First-principles data

[PBE+D3(BJ)] indium(001) surface [#139], 8.6 Å thin film: work function = 3.98 eV [observed: In (tetragonal, I4/mmm): work function = 4.12 eV]
[DFT (PBEsol)] hexagonal-diamond germanium, Al substitutional, 6.25% Al-doped, under +2.4% (0001) epitaxial strain: calculated gap between filled and empty levels = 0.000 eV
[DFT (r2SCAN)] C5 Mo6(110) surface [#12], 13.3 Å thin film: density of states within about 0.2 eV of the Fermi level = 0.551 states/eV per atom
[DFT (PBE)] CaF2-type nickel disilicide, Bi atom occupying a Si lattice site, site fraction 1/16: lattice constant a = 5.551 Å, mean distance from the doped site to its 4 nearest neighbours = 2.547 Å, change in volume per atom = 6.040 %
[MACE-MPA-0+D3(BJ) (machine-learned potential)] hafnium silicate(110) surface [#216], 11.7 Å thin film: surface energy = 1.50 J/m2
[WC] B1 In1 P1 Sb1(11-20) surface [#156], 5.8 Å thin film: calculated smallest direct gap = 0.604 eV
[DFT (PBE)] IrO2 [P42/mnm]: density of states within about 0.2 eV of the Fermi level = 0.505 states/eV per atom
[MACE-MPA-0 (machine-learned potential)] N-melilite (Y2Si3N4O3), (100) surface, 11.5 Å thin film: surface energy = 2.23 J/m2
[DFT (LDA)] Cd5 Hg1 S6(010) surface [#8], 6.3 Å thin film: ionization potential = 5.84 eV
[DFT (PBE)] Na2S [Fm-3m], (110) surface, 15.8 Å film: ionization potential = 4.60 eV
[DFT (PBEsol)] Al1 Nb2 [#194], neutral Al on the Nb site (11-fold site), cell size N_atoms = 36: mean outward shift of the defect site's first shell of neighbours = -0.028 Å, largest shift of a host atom = 0.044 Å
[r²SCAN+D3(BJ)] LaGa2 [Imma], (001) surface, 4.2 Å film: density of states within about 0.2 eV of the Fermi level = 0.957 states/eV per atom
[DFT (PBEsol)] ScGaAl6N8 [C2/m], neutral Al vacancy (site 2 of 3), 48-atom cell, from the pure elements: formation energy = 7.62 eV
[DFT (PBEsol)] Pb3S2Se [I4/mmm], (110) surface, 11.9 Å film: electron affinity = 3.40 eV
[DFT (LDA)] S1 Se1 Ti1 [#186], 2D slab, 1-layer-thick film: calculated smallest direct gap = 0.777 eV
[DFT (PBE)] half-Heusler ScNiSb(110) surface, 10.7 Å thin film: work function = 3.86 eV
[DFT (PBEsol)] As1 Ga3 N1 P1 [#8], S atom occupying an As lattice site, 16.7% S-doped: density of states within about 0.4 eV of the Fermi level = 0.082 states/eV per atom
[PBE+D3(BJ)] α-SnO [P4/nmm], sheet, 1 layer: calculated band gap = 3.03 eV [observed: SnO (P4/nmm): optical gap = 4.2 eV (nanostructure, 1 layer, electron energy-loss onset)]
[DFT (PBE)] α-silicon nitride, S atom occupying a N lattice site (site 2 of 4), site fraction 1/16: lattice constant a = 8.035 Å, lattice constant c = 5.651 Å, mean distance from the doped site to its 3 nearest neighbours = 2.095 Å, change in volume per atom = 4.692 %
[DFT (r2SCAN)] C2 Mo1 Ta1 [#44], W atom occupying a Ta lattice site, 25% W-doped: density of states within about 0.4 eV of the Fermi level = 0.436 states/eV per atom
[PBE+D3(BJ)] S4 Se2 W3 [#8], 2D slab, 1-layer-thick film: mean distance to the nearest neighbour = 2.437 Å, height between the outermost atoms = 3.326 Å, lattice constant a = 3.201 Å, lattice constant b = 16.62 Å
[DFT (PBE)] InBP2 [R3m], Si substituting for P (3-fold site), under -1% of biaxial strain in the (0001) plane (on the ordered crystal's own axes), 1 in 14: density of states within about 0.4 eV of the Fermi level = 0.124 states/eV per atom
[DFT (PBEsol)] calcium zirconium sulfide(010) surface [#62], 3.7 Å thin film: surface energy = 0.45 J/m2
[DFT (PBEsol)] C2 Li4 N3 P1 [#38]: lattice constant a = 5.689 Å, lattice constant b = 5.631 Å, lattice constant c = 8.967 Å, density = 1.442 g/cm³, mean distance to the nearest neighbour = 1.607 Å, shortest distance between two atoms = 1.218 Å
[HSE06@PBE] Al2 Ga1 In1 O6 [#8], P atom occupying an O lattice site (next to 2 Al, 1 Ga and 1 In), site fraction 1/18: calculated widest gap near the Fermi level = 1.421 eV, calculated gap between filled and empty levels = 1.118 eV, net spin moment of the cell = 1 μB, largest spin moment on one atom = 0.240 μB
[SevenNet-l3i5 (machine-learned potential)] O4 Sn3 Zn1 [#65] (remark: doubtful: it relaxed to a cell whose proportions differ from the given one's by over 8%): formation energy = -0.88 eV/atom
[DFT (LDA)] Mo4S5Se3 [P3m1], Sb substituting for Se (site 3 of 3), 1 in 9 (remark: doubtful): net spin moment of the cell = 0.026 μB, largest spin moment on one atom = 0.003 μB
[PET-MAD-S 1.6 (machine-learned potential)] monoclinic KO3Cl [P21/m]: volume = 17.1 Å³/atom [observed: volume = 17.05 Å³/atom (diffraction)]
[r²SCAN+SOC] Ge1 Si5 W3 [#42] (remark: doubtful: it includes the strain energy of another functional's geometry): formation energy = -0.20 eV/atom
[DFT (PBEsol)] Mg2 O3 Zn1 [#11]: bulk modulus = 166 GPa
[DFT (PBE)] pseudobrookite-type magnesium dititanate(001) surface, 15.2 Å thin film: surface energy = 1.07 J/m2
[WC] Mg3 O5 Zn2(001) surface [#71], 7.5 Å thin film: calculated band gap = 0.99 eV